MgPt2Ni [P4/mmm], spins ferromagnetic by DFT (r2SCAN) => magnetic moment per atom 0.3 μB/atom
orthorhombic silver scandium indium sulfide (Ag2ScInS4) [No. 17] by DFT (r2SCAN) => average volume per atom 24 Å3/atom
trigonal Se2SnTe4Zn5 [No. 156] by DFT (r2SCAN) (remark: doubtful: the gap is so narrow that the bands may be crossed or inverted) => theoretical lowest direct band-gap energy E_dir 0.770 eV
Cu3P [Pm-3m] by hybrid DFT (HSE06) => formation enthalpy 0.1 eV per atom [experimental value: Cu3P (P63cm): formation enthalpy = -32 kcal/mol, or -0.347 eV/atom]
TiHfN2 [R-3m], at 2 GPa by TM => average volume per atom 10 Å3/atom
tetragonal ordered Rb1.5Na0.5S [No. 115] by DFT (r2SCAN) => directional harmonic mean hole mass ⟨1/m_h*⟩⁻¹ 2.659 m_e
trigonal sodium beryllium lead phosphide (Na2BePbP2) [No. 156], -3% equibiaxial strain in (0001) by B1WC => average volume per atom 20 Å3/atom
rhombohedral Ba4HfO12RuSn2 [No. 166] by BEEF-vdW (remark: doubtful: it includes the strain energy of another functional's geometry) => formation enthalpy -2.4 eV per atom
C15 ZrFe2 [Fd-3m], -1.5% biaxial strain in the (001) plane by DFT (LDA) => electronic density of states near the Fermi level (within about 0.2 eV) 1.106 states/eV per atom, spin polarisation near the Fermi level -15.57 %, highest spin moment of any atom 1.574 μ_B [experimental value: ZrFe2 (Fd-3m): ordered moment = 2.11 μB (for Fe, leaving out a diffuse negative magnetisation, at 4.2 K, by polarised neutron diffraction, on a single crystal)]
tetragonal Ru2RhCo4Ni intermetallic [No. 123] by hybrid DFT (HSE06) => theoretical band gap 0.0 eV
monoclinic C6H4BrNO [No. 4] by r2SCAN+D3(BJ) => average volume per atom 12 Å3/atom [experimental value: volume = 11.84 Å³/atom (100 K, diffraction)]
rhombohedral AuSTeY [No. 166] by r2SCAN+D3(BJ) => calculated density 7.002 g/cm3, average nearest-neighbour interatomic distance 2.698 Å, unit-cell parameter a 4.487 Å, ⟨d_NN⟩ (Y site, 4-fold coordination) 2.763 Å